With HSEsol, we obtain for Ag2HgSiTe2Se2 (space group C2, no. 5) a computed band gap of 0.83 eV.
Calculations on KNdO2 (space group R-3m) with hybrid DFT (HSE06) (remark: 4f levels left out) yield a computed band gap of 5.15 eV.
Calculations on K2NiF4-type Ca2GeO4 (space group I4/mmm) with evGW0 yield a computed band gap of 6.46 eV.
With DFT (r2SCAN), we obtain for RuPt3 (space group P4/mmm, no. 123) a computed band gap of 0.00 eV.
Calculations on Ba2TiSi2O8 (space group P4bm) with DFT (PBEsol) yield a computed band gap of 4.00 eV.
Experiment gives CuGaSeS (I-42d) an optical gap of 1.92 eV (temperature not clearly stated, probably 77 K, absorption). Calculations on CuGaSeS (space group I212121, no. 24) with hybrid DFT (HSE06) yield a computed band gap of 1.75 eV.
With r²SCAN+U, we obtain for TiVO4 (space group I41md) a computed band gap of 0.76 eV.
Calculations on SrSnBr4 (space group C2/m, no. 12) with hybrid DFT (HSE06) yield a computed band gap of 3.31 eV.
With DFT (r2SCAN), we obtain for Ag2HfF7 (space group C2/c, no. 15) a computed band gap of 0.34 eV.
With DFT (r2SCAN), we obtain for Ba5Sb3 (space group P63/mcm) a computed band gap of 0.21 eV.
Measurements on AgGaSe2 (I-42d) find a band gap of 1.8 eV (chalcopyrite, 298 K, direct). With HSEsol, we obtain for chalcopyrite AgGaSe2 (space group I-42d) a computed band gap of 1.35 eV.
With r²SCAN+U+rVV10, we obtain for Li3Mn2Cl8 (space group C2/m, no. 12) a computed band gap of 0.00 eV.
In experiments on GeSe0.75S0.25 (alloy, Pnma), the band gap is 1.27 eV (nanostructure, diffuse reflectance). Calculations on ordered GeSe0.75S0.25 (space group Pmn21, no. 31) with G0W0 with spin-orbit coupling yield a computed band gap of 1.09 eV.
Calculations on LaAsP (space group P21/c, no. 14) with hybrid DFT (HSE06) yield a computed band gap of 0.33 eV.
Experiment gives In0.5Ga0.5As (alloy) a band gap of 0.8 eV (polycrystal, 100 K, direct, n = 5e16 to 2.5e18 cm-3, photoconductivity). Calculations on CuAu-type In0.5Ga0.5As with HSEsol yield a computed band gap of 0.70 eV.
With QSGW, we obtain for SrSiO3 (space group Pm-3m) a computed band gap of 7.25 eV.
Calculations on Zn4Te3S (space group P-43m) with hybrid DFT (HSE06) yield a computed band gap of 2.06 eV.
With hybrid DFT (HSE06), we obtain for YCu6O8I (space group Fm-3m, no. 225) a computed band gap of 0.00 eV.
Calculations on WO2F (space group I4/mcm) with PBE0 yield a computed band gap of 0.77 eV.
Calculations on AgCuHgGeTe4 (space group I-4, no. 82) with hybrid DFT (HSE06) (remark: without spin-orbit coupling) yield a computed band gap of 0.23 eV.
Calculations on MgInBr3 (space group Pnma, no. 62) with DD-RSH-CAM with spin-orbit coupling yield a computed band gap of 3.03 eV.
In experiments on MgGeN2 (Pna21), the band gap is 4.28 eV (film, optical transmittance). Calculations on MgGeN2 (space group I-42d, no. 122) with DFT (r2SCAN) yield a computed band gap of 3.19 eV.
With HSE06 with spin-orbit coupling, we obtain for ZnAlSbTe (space group R3m, no. 160) a computed band gap of 1.81 eV.
With hybrid DFT (HSE06), we obtain for Sr3ThSe7 (space group Imm2, no. 44) a computed band gap of 1.41 eV.
Calculations on Mg2ZnAs2 (space group P3m1, no. 156) with an optimally tuned hybrid with spin-orbit coupling yield a computed band gap of 1.16 eV.
With r²SCAN+rVV10, we obtain for Ca2Mg2CuAs3 (space group P63/mmc, no. 194) a computed band gap of 0.75 eV.
Calculations on Ba4SiAs4 (space group P-43n) with hybrid DFT (HSE06) yield a computed band gap of 1.60 eV.
With hybrid DFT (HSE06), we obtain for Sr2PdO3 (space group C2/c, no. 15) a computed band gap of 2.33 eV.
Calculations on ordered Ga0.75Al0.25Sb (space group P-43m, no. 215) with DD-r²SCANH with spin-orbit coupling yield a computed band gap of 0.80 eV.
With DD-RSH-CAM with spin-orbit coupling, we obtain for ABW-type RbAlSiO4 a computed band gap of 9.18 eV.
With DFT (r2SCAN), we obtain for DyFe2B2 (space group I4/mmm, no. 139) (remark: 4f levels left out) a computed band gap of 0.00 eV.
With HSEsol, we obtain for Na2HgGeTe4 (space group I-42m, no. 121) a computed band gap of 0.45 eV.